First-principles data

PET-OMat-S (machine-learned potential) predicts that LuNiC2 [P4/nmm] has an elastic stiffness constant C44 of 63.31 GPa, a polycrystalline Poisson's ratio ν (Hill average) of 0.292, a longitudinal wave velocity of the polycrystalline aggregate of 5.424 km s⁻¹, a vt (polycrystal) of 2.937 km s⁻¹ and a θD from elastic constants of 438.6 K. When LuNiC2 (monoclinic CDW superstructure, Cm) is measured, the Debye temperature is 500 K (single crystal, calorimetric, low temperature specific heat).
SevenNet-0 (machine-learned potential) predicts that Ga5N2P2Sb [R3m] has an elastic stiffness constant C44 of 13.62 GPa, a polycrystalline Poisson's ratio ν (Hill average) of 0.382, a longitudinal wave velocity of the polycrystalline aggregate of 4.058 km s⁻¹, a vt (polycrystal) of 1.775 km s⁻¹ and a θD from elastic constants of 224.1 K.
MACE-MPA-0 (machine-learned potential) predicts that ordered Cd0.25Mg0.75Se [I-42m] has an elastic stiffness constant C44 of 24.72 GPa, a polycrystalline Poisson's ratio ν (Hill average) of 0.332, a longitudinal wave velocity of the polycrystalline aggregate of 4.281 km s⁻¹, a vt (polycrystal) of 2.146 km s⁻¹ and a θD from elastic constants of 236.5 K.
r²SCAN predicts that Co3Cu5 [P4/mmm] has an elastic stiffness constant C44 of 90.91 GPa and a maximum local spin moment of 1.938 μ_B.
HSE gives CaZn [Pm-3m] an elastic stiffness constant C44 of 30.64 GPa, a polycrystalline Poisson's ratio ν (Hill average) of 0.205, a longitudinal wave velocity of the polycrystalline aggregate of 4.299 km s⁻¹, a vt (polycrystal) of 2.619 km s⁻¹ and a θD from elastic constants of 292.1 K.
r²SCAN gives Fe3Mo [Pm-3n] (in the CrFe3 lattice) (remark: doubtful) an elastic stiffness constant C44 of 65.00 GPa, a maximum local spin moment of 2.386 μ_B, a polycrystalline Poisson's ratio ν (Hill average) of 0.316, a longitudinal wave velocity of the polycrystalline aggregate of 6.492 km s⁻¹, a vt (polycrystal) of 3.369 km s⁻¹ and a θD from elastic constants of 488.2 K.
SevenNet-0 (machine-learned potential) predicts that CaPbSeS [P4mm] has an elastic stiffness constant C44 of 16.56 GPa, a polycrystalline Poisson's ratio ν (Hill average) of 0.289, a longitudinal wave velocity of the polycrystalline aggregate of 3.847 km s⁻¹, a vt (polycrystal) of 2.094 km s⁻¹ and a θD from elastic constants of 232.1 K.
SevenNet-0 (machine-learned potential) gives NaLi2IrH6 [P-3m1] an elastic stiffness constant C44 of 2.60 GPa and a polycrystalline Poisson's ratio ν (Hill average) of 0.261.
r²SCAN gives CeIrAl4Ga2 [P4/mmm] an elastic stiffness constant C44 of 69.51 GPa, a polycrystalline Poisson's ratio ν (Hill average) of 0.251, a longitudinal wave velocity of the polycrystalline aggregate of 5.364 km s⁻¹, a vt (polycrystal) of 3.092 km s⁻¹ and a θD from elastic constants of 388.1 K.
GGA-PBEsol predicts that Mn4Fe3Ni [I4/mmm] has an elastic stiffness constant C44 of 156.7 GPa, a polycrystalline Poisson's ratio ν (Hill average) of 0.306, a longitudinal wave velocity of the polycrystalline aggregate of 6.273 km s⁻¹, a vt (polycrystal) of 3.316 km s⁻¹ and a θD from elastic constants of 497.6 K.
MEAM (force field) gives MnFe6Co [P4/mmm] an elastic stiffness constant C44 of 124.1 GPa, a polycrystalline Poisson's ratio ν (Hill average) of 0.306, a longitudinal wave velocity of the polycrystalline aggregate of 5.987 km s⁻¹, a vt (polycrystal) of 3.164 km s⁻¹ and a θD from elastic constants of 463.5 K.
PET-MAD-S 1.6 (machine-learned potential) gives Sc2AlSe [R3m] an elastic stiffness constant C44 of 55.85 GPa, a polycrystalline Poisson's ratio ν (Hill average) of 0.266, a longitudinal wave velocity of the polycrystalline aggregate of 5.838 km s⁻¹, a vt (polycrystal) of 3.298 km s⁻¹ and a θD from elastic constants of 392.8 K.
MACE-MPA-0 (machine-learned potential) predicts that zinc aluminate [P-42m] has an elastic stiffness constant C44 of 60.67 GPa, a polycrystalline Poisson's ratio ν (Hill average) of 0.295, a longitudinal wave velocity of the polycrystalline aggregate of 7.120 km s⁻¹, a vt (polycrystal) of 3.837 km s⁻¹ and a θD from elastic constants of 555.0 K.
MACE-MPA-0 (machine-learned potential) predicts that Sn4C2AsSe [P-6m2] has an elastic stiffness constant C44 of 34.16 GPa, a polycrystalline Poisson's ratio ν (Hill average) of 0.356, a longitudinal wave velocity of the polycrystalline aggregate of 4.276 km s⁻¹, a vt (polycrystal) of 2.023 km s⁻¹ and a θD from elastic constants of 256.8 K.
PET-OMat-S (machine-learned potential) predicts that HfVO4 [P-42_1m] has an elastic stiffness constant C44 of 104.3 GPa, a polycrystalline Poisson's ratio ν (Hill average) of 0.294, a longitudinal wave velocity of the polycrystalline aggregate of 7.042 km s⁻¹, a vt (polycrystal) of 3.806 km s⁻¹ and a θD from elastic constants of 560.5 K.
MACE-MPA-0 (machine-learned potential) gives YInOTe2 [P4/nmm] an elastic stiffness constant C44 of 9.31 GPa, a polycrystalline Poisson's ratio ν (Hill average) of 0.262, a longitudinal wave velocity of the polycrystalline aggregate of 3.116 km s⁻¹, a vt (polycrystal) of 1.770 km s⁻¹ and a θD from elastic constants of 195.1 K.